- NiAs-type MnSe (P63/mmc): HSE06+D3 volume 19.1 A^3/atom [lab value: MnSe (P63mc): volume = 24.70 Å³/atom (diffraction)]